First-principles data

We ran HSE06@PBE on SiC in I-4m2, #119 (at a (001) biaxial strain of -1.2%) and found that its theoretical largest energy gap near the Fermi level is 2.139 eV and its theoretical gap between the highest occupied and lowest unoccupied levels is 2.139 eV. Measurements on unstrained SiC (phase not stated) find a band gap of 3.2 eV. We ran WC on CoMgCr₄O₈ in F-43m, #216 (remark: not the ground state) and found that its theoretical largest energy gap near the Fermi level is 0.203 eV and its theoretical gap between the highest occupied and lowest unoccupied levels is 0.203 eV. When a neutral copper vacancy (V(Cu)) in cuprite (Cu₂O) (48-atom simulation cell) is calculated with DFT (PBE), the theoretical largest energy gap near the Fermi level is 0.531 eV and the theoretical gap between the highest occupied and lowest unoccupied levels is 0.000 eV. Measurements on undoped Cu2O (cuprite, Pn-3m) find a band gap of 2.17 eV (single crystal, 1.2 K, optical absorption). When neutral antisite aluminum on the gallium sublattice (Al(Ga)) in LuGaAl₂O₆ in R3, #146 (40-atom simulation cell) is calculated with PBE0, the theoretical largest energy gap near the Fermi level is 7.000 eV and the theoretical gap between the highest occupied and lowest unoccupied levels is 7.000 eV. We ran HSE06 hybrid DFT on Hf₃ZrO₈ in P-4m2, #115 and found that its theoretical largest energy gap near the Fermi level is 6.064 eV and its theoretical gap between the highest occupied and lowest unoccupied levels is 6.064 eV. We ran GLLB-SC on a neutral O vacancy (4-fold site) in InAlO3 in P63/mmc (40-atom cell) (remark: doubtful) and found that its theoretical largest energy gap near the Fermi level is 2.004 eV. When a phosphorus atom occupying an oxygen lattice site (P(O)) (site 3 of 4) in BaSrTi₂O₆ in Cm, #8 (P doping level: 16.7%) is calculated with r2SCAN meta-GGA (remark: doubtful), the theoretical largest energy gap near the Fermi level is 0.334 eV. Measurements on Ba0.5Sr0.5TiO3 (alloy, Pm-3m) find an optical gap of 3.96 eV (film). We ran DFT (PBE) on a nitrogen atom occupying an oxygen lattice site (N(O)) (site 1 of 3) in HfGe₃O₈ in Cmmm, #65 (N doping level: 12.5%) and found that its theoretical largest energy gap near the Fermi level is 1.122 eV and its theoretical gap between the highest occupied and lowest unoccupied levels is 1.122 eV. When a zinc atom occupying a magnesium lattice site (Zn(Mg)) in MgSiN₂ in R-3m, #166 (1 of 7 replaced) is calculated with PBE0, the theoretical largest energy gap near the Fermi level is 6.198 eV and the theoretical gap between the highest occupied and lowest unoccupied levels is 6.198 eV. Experimentally, undoped MgSiN2 (wurtzite-type superstructure, orthorhombic, Pna21) has a band gap of 5.6 eV (powder, X-ray absorption and emission spectroscopy). We ran HSE06@PBE on willemite-II Si3N4 in I-43d and found that its theoretical largest energy gap near the Fermi level is 5.588 eV and its theoretical gap between the highest occupied and lowest unoccupied levels is 5.588 eV. Measurements on Si3N4 (amorphous) find a band gap of 5.0 eV (stoichiometric). We ran PBEsol+D3(BJ) on a neutral Se-on-Hg antisite in CdHgBe3Se5 in Imm2 (50-atom cell) and found that its theoretical largest energy gap near the Fermi level is 0.965 eV and its theoretical gap between the highest occupied and lowest unoccupied levels is 0.965 eV. When a neutral O vacancy (next to 6 Mg) in Mg5ZnO6 in C2/m (24-atom cell) is calculated with HSE06@PBE, the theoretical largest energy gap near the Fermi level is 2.271 eV and the theoretical gap between the highest occupied and lowest unoccupied levels is 2.271 eV. We ran HSE06@PBE on In₃GaSe₄ in P3m1, #156 and found that its theoretical largest energy gap near the Fermi level is 0.992 eV and its theoretical gap between the highest occupied and lowest unoccupied levels is 0.992 eV. We ran HSE06 hybrid DFT on a sheet of WSe₂ and found that its theoretical largest energy gap near the Fermi level is 2.278 eV and its theoretical gap between the highest occupied and lowest unoccupied levels is 2.278 eV. When an antimony atom occupying a germanium lattice site (Sb(Ge)) in CdGeO₃ in R-3c, #167 (1 of 8 replaced) is calculated with WC, the theoretical largest energy gap near the Fermi level is 0.760 eV and the theoretical gap between the highest occupied and lowest unoccupied levels is 0.000 eV. We ran PBE0 on Cu substituting for Ni in NiO in R-3m (1 in 14) (remark: doubtful) and found that its theoretical largest energy gap near the Fermi level is 3.088 eV and its theoretical gap between the highest occupied and lowest unoccupied levels is 3.088 eV. When undoped NiO (R-3m) is measured, the band gap is 4.0 eV (powder, O K-edge x-ray emission and absorption). We ran SCAN on a neutral selenium vacancy (V(Se)) in W₃MoS₇Se in P3m1, #156 (48-atom simulation cell) and found that its theoretical largest energy gap near the Fermi level is 0.620 eV and its theoretical gap between the highest occupied and lowest unoccupied levels is 0.620 eV. We ran PBEsol0 on a gallium atom occupying a zinc lattice site (Ga(Zn)) in cubic KZnF₃ (Ga doping level: 25%) (remark: doubtful: the moment doesn't fit the electron count, so bands are partly filled on this k-mesh) and found that its theoretical largest energy gap near the Fermi level is 4.232 eV, its theoretical gap between the highest occupied and lowest unoccupied levels is 0.000 eV, its total spin magnetic moment of the cell is 0.750 μ_B and its maximum site-projected spin moment is 0.373 μ_B. When a tellurium atom occupying a chlorine lattice site (Te(Cl)) in a sheet of PbCl₂ (Te doping level: 7.14%) is calculated with RPBE, the theoretical largest energy gap near the Fermi level is 2.523 eV and the theoretical gap between the highest occupied and lowest unoccupied levels is 0.000 eV. When In₃Ga₂AlN₆ in Cm, #8 is calculated with BLYP+D3, the theoretical largest energy gap near the Fermi level is 0.880 eV and the theoretical gap between the highest occupied and lowest unoccupied levels is 0.880 eV. When a tellurium atom occupying an arsenic lattice site (Te(As)) in B₃P₂As in Imm2, #44 (1 of 5 replaced) is calculated with WC, the theoretical largest energy gap near the Fermi level is 0.946 eV and the theoretical gap between the highest occupied and lowest unoccupied levels is 0.000 eV. We ran HSE06@PBE on an oxygen atom occupying a fluorine lattice site (O(F)) in α-quartz BeF₂ (1 of 18 replaced) and found that its theoretical largest energy gap near the Fermi level is 5.101 eV, its theoretical gap between the highest occupied and lowest unoccupied levels is 4.000 eV, its total spin magnetic moment of the cell is 1 μ_B and its maximum site-projected spin moment is 0.515 μ_B. We ran DFT (PBE) on a sheet of Mo₃SSe₃Te₂ and found that its theoretical largest energy gap near the Fermi level is 1.408 eV and its theoretical gap between the highest occupied and lowest unoccupied levels is 1.408 eV. We ran DFT (PBEsol) on a lead atom occupying an aluminum lattice site (Pb(Al)) (4-fold site) in GaAlO₃ in Cm, #8 (Pb doping level: 25%) and found that its theoretical largest energy gap near the Fermi level is 1.431 eV and its theoretical gap between the highest occupied and lowest unoccupied levels is 0.000 eV. Measurements on GaAlO3 (alloy, R-3c) find a band gap of 6.45 eV (film, XPS energy-loss onset).